DFT results

| crystal | space group | system | method | remark | result | lab value |
|---|---|---|---|---|---|---|
| ScInN2 | No. 115 | neutral scandium vacancy, 32 atoms/cell | DFT-HSE06 | - | calculated widest DOS gap near the Fermi level EF 0.890 eV; calculated gap between the highest occupied and lowest unoccupied levels 0.890 eV; net magnetic moment of the simulation cell (spin only) 3 μB; largest atomic spin magnetic moment 0.610 μB | - |
| CoSb2O6 | P-31m | - | B3PW91 | not the ground state | calculated widest DOS gap near the Fermi level EF 3.167 eV; calculated gap between the highest occupied and lowest unoccupied levels 3.167 eV; largest atomic spin magnetic moment 2.757 μB | CoSb2O6 (P42/mnm): optical gap = 1.82 eV (powder, UV-visible spectroscopy), ordered moment = 3.3 μB (for Co, give or take 0.2, extrapolated to 0 K, by neutron diffraction) |
| In6NP3As2 | No. 8 | gallium-for-indium substitution (site 4 of 6), 16.7% Ga doping | r2SCAN0 | - | calculated widest DOS gap near the Fermi level EF 1.362 eV; calculated gap between the highest occupied and lowest unoccupied levels 1.362 eV | - |
| α-magnesium sesquicarbide | - | nickel-for-magnesium substitution, 25% Ni doping | DFT-r2SCAN | - | calculated widest DOS gap near the Fermi level EF 0.946 eV; calculated gap between the highest occupied and lowest unoccupied levels 0.000 eV | - |
| Ta2VO6 | C2/m | S substituting for O (next to 1 Ta), 1 in 24 | DFT-HSE06 | - | calculated widest DOS gap near the Fermi level EF 2.115 eV; calculated gap between the highest occupied and lowest unoccupied levels 2.115 eV; net magnetic moment of the simulation cell (spin only) 12 μB; largest atomic spin magnetic moment 2.459 μB | - |
| wurtz-stannite MgCu2SiSe4 | - | - | PBE0 | - | calculated widest DOS gap near the Fermi level EF 2.792 eV; calculated gap between the highest occupied and lowest unoccupied levels 2.792 eV | - |
| zinc-blende SiGe | - | - | DFT-HSE06 | - | calculated widest DOS gap near the Fermi level EF 1.226 eV; calculated gap between the highest occupied and lowest unoccupied levels 1.226 eV | Si0.5Ge0.5 (alloy, amorphous): optical gap = 1.43 eV (film, hydrogenated a-Si,Ge:H, about 50 at.% Ge, magnetron sputtered, Tauc plot) |
| HfTiPtS6 | P3m1 | neutral S-on-Pt antisite, 36-atom cell | HSE06+D3 | - | calculated widest DOS gap near the Fermi level EF 0.430 eV; calculated gap between the highest occupied and lowest unoccupied levels 0.400 eV | - |
| Al7P2As5 | No. 119 | beryllium-for-aluminum substitution (site 2 of 4), sublattice concentration 1/14 | DFT-HSE06 | - | calculated widest DOS gap near the Fermi level EF 1.734 eV; calculated gap between the highest occupied and lowest unoccupied levels 0.000 eV | - |
| Ba2WO5 | Pnma | Au substituting for W, 1 in 4 | BEEF-vdW | - | calculated widest DOS gap near the Fermi level EF 1.716 eV; calculated gap between the highest occupied and lowest unoccupied levels 0.000 eV | undoped Ba2WO5 (Pnma): band gap = 3.9 eV (powder, UV-vis diffuse reflectance) |
| Pb6SSe3Te2 | No. 12 | neutral lead interstitial, 36 atoms/cell | B3LYP | - | calculated widest DOS gap near the Fermi level EF 0.974 eV; calculated gap between the highest occupied and lowest unoccupied levels 0.974 eV | - |
| CoZnSnO4 | No. 74 | neutral cobalt vacancy, 28 atoms/cell | DFT-HSE06 | doubtful | calculated widest DOS gap near the Fermi level EF 1.484 eV | - |
| ilmenite-type nickel titanium oxide | - | molybdenum-for-titanium substitution, 12.5% Mo doping | r2SCAN0 | not the ground state; doubtful | calculated widest DOS gap near the Fermi level EF 2.779 eV; calculated gap between the highest occupied and lowest unoccupied levels 2.779 eV; net magnetic moment of the simulation cell (spin only) 14 μB; largest atomic spin magnetic moment 1.759 μB | - |
| Ga4Al2P3As3 | No. 6 | neutral antisite phosphorus on the arsenic sublattice (site 2 of 3), 24 atoms/cell | DFT-PBEsol | - | calculated widest DOS gap near the Fermi level EF 1.221 eV; calculated gap between the highest occupied and lowest unoccupied levels 1.221 eV | - |
| Rb2AgAuH6 | I4/mmm | Pt substituting for Au, 1 in 4 | AK13 | - | calculated widest DOS gap near the Fermi level EF 2.246 eV; calculated gap between the highest occupied and lowest unoccupied levels 0.000 eV | - |
| Li2BaMnV2O8 | No. 147 | neutral antisite vanadium on the lithium sublattice, 42 atoms/cell | DD-r2SCANH | - | calculated widest DOS gap near the Fermi level EF 1.727 eV; calculated gap between the highest occupied and lowest unoccupied levels 0.983 eV; net magnetic moment of the simulation cell (spin only) 19 μB; largest atomic spin magnetic moment 4.418 μB | - |